Computed values

compound, symmetry, case, functional, result, lab value
ZnGeF4, Cc, -, r2SCAN, net spin moment 0.00 μ_B/atom, -
V₃O₄, "I4₁/amd, #141", -, HSE06, mean atomic volume 10.7 Å³/atom, -
Cu₇O₃, "Pmmm, #47", -, r2SCAN, mean atomic volume 11.1 Å³/atom, -
Al₂O₃, "R3̄m, #166", -, HSE06, calculated min. direct gap 4.19 eV, "Al2O3 (α (sapphire), R-3c): band gap 8.8 eV"
Mn2Sn, P4/nmm, -, r²SCAN+rVV10, heat of formation -0.06 eV atom⁻¹, -
MoLaN₃, "Ama2, #40", -, a fit to the RPA's screening (on r²SCAN's bands), inverse screening length μ 1.44 Å⁻¹, -
MnCrTiC, "P4/nmm, #129", "double counting: fixed, bands: r2scan, kelvin: 600", "r²SCAN+DMFT at 600 K with a fixed double counting, paramagnetic", DMFT gap in the paramagnetic phase 0.0 eV; largest PM-state long-lived site magnetic moment along one axis calculated with DMFT 1.76 μ_B; largest DMFT instantaneous on-site magnetic moment (z component) 2.68 μ_B, -
ZrMn₃S₅, "C2/m, #12", -, r²SCAN+rVV10, maximum magnetic moment on an individual atom 4.27 μ_B; min(E_non-FM) − E_FM -85 meV per magnetic atom, -
GeV₂S₇, "P1, #1", -, r²SCAN+rVV10, crystal density 3.02 g/cm^3; E_compound − E_competing phases 39 meV per atom; cohesive energy (E_coh) 4.27 eV atom⁻¹, -
InCo₂Th₂, "P4/mbm, #127", -, r2SCAN, mean atomic volume 20.8 Å³/atom, -
AlNi₁₈O₃₈, "P3̄, #147", -, r2SCAN, mean atomic volume 10.1 Å³/atom, -
Al₅Mo₃Ti₂, "R3̄m, #166", -, r2SCAN, net spin moment 0.00 μ_B/atom, -
TiMgLuH₇, "P1̄, #2", -, r²SCAN+rVV10, mean atomic volume 8.2 Å³/atom, -
InNiO₃, "P2₁/c, #14", -, HSE06, calculated min. direct gap 1.93 eV; crystal density 7.29 g/cm^3, -
Fe₆Mn₂Ta, "I4₁/amd, #141", "double counting: fixed, bands: r2scan, kelvin: 600", "r²SCAN+DMFT at 600 K with a fixed double counting, paramagnetic", DMFT gap in the paramagnetic phase 0.0 eV; largest DMFT instantaneous on-site magnetic moment (z component) 3.49 μ_B, -
Co₂Bi₂O₅, "I4̄, #82", -, r²SCAN+U+rVV10, maximum magnetic moment on an individual atom 2.41 μ_B; magnetic polarization J 0.00 T; min(E_non-FM) − E_FM -47 meV per magnetic atom, -
CuC, Immm, no spin, r2SCAN, heat of formation 0.80 eV atom⁻¹, -
Ti₄GeSi₇, "P1̄, #2", -, r2SCAN, crystal density 4.42 g/cm^3; E_compound − E_competing phases 21 meV per atom; cohesive energy (E_coh) 5.13 eV atom⁻¹; total DOS at the Fermi energy 0.23 per eV per atom, -
IrMg₂O₄, "I4/mmm, #139", -, r2SCAN, heat of formation -1.89 eV atom⁻¹, -
NiCo₇Si₁₆, "Fm3̄m, #225", -, r2SCAN, G-modulus 82 GPa; Young's modulus 217 GPa, -
PtHf₃C₂, "C2/m, #12", (010) slab, r2SCAN, work function Φ 3.81 eV, -
Pb2TiO6, P321, -, r²SCAN+rVV10, mean atomic volume 12.4 Å³/atom, -
NbBiSb₂Te₆, "P312, #149", -, r²SCAN+rVV10, heat of formation -0.24 eV atom⁻¹, -
ZrSeS, "P3m1, #156", -, r²SCANh, calculated E_gap 1.51 eV, "ZrSeS (alloy, P-3m1): band gap 1.32 eV (optical absorption)"
BiLiPo₂, "R3̄m, #166", -, r²SCAN+rVV10, calculated min. direct gap 0.59 eV, -
W2AuP3, P-6m2, -, r²SCAN+rVV10, net spin moment 0.00 μ_B/atom, -
Ag₂Se, "Cmcm, #63", spin polarisation off, r2SCAN, heat of formation -0.11 eV atom⁻¹, Ag2Se (P212121): formation enthalpy -9 kcal/mol (298 K)
RhHfO₅B, "P2₁/c, #14", -, r2SCAN, calculated min. direct gap 1.89 eV, -
Ga₂GeO₅, "Cmcm, #63", -, r2SCAN, mean atomic volume 10.7 Å³/atom, -
B₂O₃, "P6₁, #169", -, r2SCAN, net spin moment 0.00 μ_B/atom, -
Pt₂K₄Rb₅C₄I₅, "C2/m, #12", -, r²SCAN+rVV10, G-modulus 10 GPa; Young's modulus 26 GPa, -
MnMo₂WC₂, "Pc, #7", -, r2SCAN, net spin moment 0.00 μ_B/atom, -